Simulation summary

When beta-MoSi2 in P6222 (+1% biaxial strain in the (0001) plane) is calculated with PET-OMat-S (machine-learned potential) (remark: without LO-TO splitting), the highest-frequency Γ mode without LO–TO splitting is 411 cm^-1. In the lab, unstrained MoSi2 (I4/mmm) shows a highest zone-centre phonon of 440 cm⁻¹ (Raman scattering).

We ran r2SCAN meta-GGA on CsCl-type RbI (cell parameters taken from KI) (remark: without LO-TO splitting) and found that its highest-frequency Γ mode without LO–TO splitting is 82 cm^-1. In the lab, RbI (Fm-3m) shows a highest zone-centre phonon of 76 cm⁻¹ (film, far-infrared transmission).

When Al₃In₃P₄As₂ in Cm is calculated with PET-OMAD-S (machine-learned potential) (remark: without LO-TO splitting), the highest-frequency Γ mode without LO–TO splitting is 415 cm^-1.

We ran PET-OMAD-S (machine-learned potential) on Zn4SSe2Te in C2/m (remark: without LO-TO splitting) and found that its highest-frequency Γ mode without LO–TO splitting is 210 cm^-1.

We ran GGA-PBE on a sheet of InS (remark: without LO-TO splitting) and found that its highest-frequency Γ mode without LO–TO splitting is 276 cm^-1.

We ran PET-MAD-S 1.6 (machine-learned potential) on fluorite-type CoSi₂ in Fm-3m (remark: without LO-TO splitting) and found that its highest-frequency Γ mode without LO–TO splitting is 305 cm^-1.

We ran MACE-MPA-0 (machine-learned potential) on Bi₂LaBa₃ in Immm (remark: without LO-TO splitting) and found that its highest-frequency Γ mode without LO–TO splitting is 84 cm^-1.

When HfZrO₄ in I4₁/a is calculated with GGA-PBEsol (remark: without LO-TO splitting), the highest-frequency Γ mode without LO–TO splitting is 699 cm^-1.

We ran GGA-PBEsol on MgCd5S6 in P3m1 (remark: without LO-TO splitting) and found that its highest-frequency Γ mode without LO–TO splitting is 362 cm^-1.

We ran PBE+D3(BJ) on ScCl₃ in R-3 (remark: without LO-TO splitting) and found that its highest-frequency Γ mode without LO–TO splitting is 350 cm^-1.

When NiCoFe₃ in Fmm2 is calculated with MEAM (force field) (remark: without LO-TO splitting), the highest-frequency Γ mode without LO–TO splitting is 294 cm^-1.

We ran PET-OMAD-S (machine-learned potential) on Ti2Pt2SiGe in P-4m2 (-3.6% uniaxial strain along [100]) (remark: without LO-TO splitting) and found that its highest-frequency Γ mode without LO–TO splitting is 347 cm^-1.

When MoW₂Ge₂Si₄ in Cm is calculated with MACE-MPA-0 (machine-learned potential) (remark: without LO-TO splitting), the highest-frequency Γ mode without LO–TO splitting is 375 cm^-1.

When IrCrBi₂O₆ in P4mm is calculated with SevenNet-0 (machine-learned potential) (remark: without LO-TO splitting), the highest-frequency Γ mode without LO–TO splitting is 573 cm^-1.

We ran GGA-PBE on In3ScAl2N6 in P31m (remark: without LO-TO splitting) and found that its highest-frequency Γ mode without LO–TO splitting is 664 cm^-1.

We ran SevenNet-l3i5 (machine-learned potential) on Ag₂Li in P2/m (+1.5% [010] uniaxial strain, lateral dimensions fixed) (remark: without LO-TO splitting) and found that its highest-frequency Γ mode without LO–TO splitting is 342 cm^-1.

We ran GGA-PBEsol on Cu2S in R-3m (remark: without LO-TO splitting) and found that its highest-frequency Γ mode without LO–TO splitting is 398 cm^-1.

We ran AM05 on rocksalt AgBr (biaxial ε∥ = +1%, (111) plane) (remark: without LO-TO splitting) and found that its highest-frequency Γ mode without LO–TO splitting is 85 cm^-1. Measurements on unstrained AgBr (Fm-3m) find a highest zone-centre phonon of 79 cm⁻¹ (290 K, far-infrared reflection).

We ran PET-OMat-S (machine-learned potential) on L10 NiFe in P4/mmm (at 9 GPa) (remark: without LO-TO splitting) and found that its highest-frequency Γ mode without LO–TO splitting is 324 cm^-1.

When MgAg6Zn in P4/mmm is calculated with PET-OMAD-S (machine-learned potential) (remark: without LO-TO splitting), the highest-frequency Γ mode without LO–TO splitting is 233 cm^-1.

We ran PET-MAD-S 1.6 (machine-learned potential) on InSr₂LiSb₂ in Pmn2₁ (remark: without LO-TO splitting) and found that its highest-frequency Γ mode without LO–TO splitting is 308 cm^-1.

We ran GGA-PBE on HfSi in Cmmm (remark: without LO-TO splitting) and found that its highest-frequency Γ mode without LO–TO splitting is 312 cm^-1.

When Al₄TeSe₂S in P3m1 ([1-100]–[0001] shear strain: +1.5%) is calculated with PBE+D3(BJ) (remark: without LO-TO splitting), the highest-frequency Γ mode without LO–TO splitting is 462 cm^-1.

We ran DFT-LDA on ZrS₂ in P-3m1 (remark: without LO-TO splitting) and found that its highest-frequency Γ mode without LO–TO splitting is 334 cm^-1. Measurements on ZrS2 (P-3m1) find a highest zone-centre phonon of 335 cm⁻¹ (Raman at room temperature).

When cubic antiperovskite Na₃OCl (biaxial ε∥ = +2%, (111) plane) is calculated with GGA-PBEsol (remark: without LO-TO splitting), the highest-frequency Γ mode without LO–TO splitting is 390 cm^-1.

We ran GGA-PBEsol on W2Mo in P-3m1 (remark: without LO-TO splitting) and found that its highest-frequency Γ mode without LO–TO splitting is 231 cm^-1.

When CaF2 in Fm-3m is calculated with GGA-PBEsol (remark: without LO-TO splitting), the highest-frequency Γ mode without LO–TO splitting is 320 cm^-1. When CaF2 (Fm-3m) is measured, the highest zone-centre phonon is 323 cm⁻¹ (fluorite, single crystal, 300 K, Raman spectroscopy).

We ran PET-OMat-S (machine-learned potential) on Sn₂GeSi in P3m1 (remark: without LO-TO splitting) and found that its highest-frequency Γ mode without LO–TO splitting is 321 cm^-1.

We ran GGA-PBE on Ni₆LiP₄ in P-6m2 (remark: without LO-TO splitting) and found that its highest-frequency Γ mode without LO–TO splitting is 421 cm^-1.

We ran GGA-PBE on CdGaInO₄ in R3m (remark: without LO-TO splitting) and found that its highest-frequency Γ mode without LO–TO splitting is 579 cm^-1.

We ran GGA-PBE on tetragonal SnSrO₃ in I4/mcm (remark: without LO-TO splitting) and found that its highest-frequency Γ mode without LO–TO splitting is 707 cm^-1.

When zinc-blende GaAs in F-43m (-0.75% biaxial strain in the (110) plane) is calculated with bond-order (force field) (remark: without LO-TO splitting), the highest-frequency Γ mode without LO–TO splitting is 309 cm^-1. In the lab, unstrained GaAs (F-43m) shows a highest zone-centre phonon of 267.5 cm⁻¹ (zone-centre TO phonon).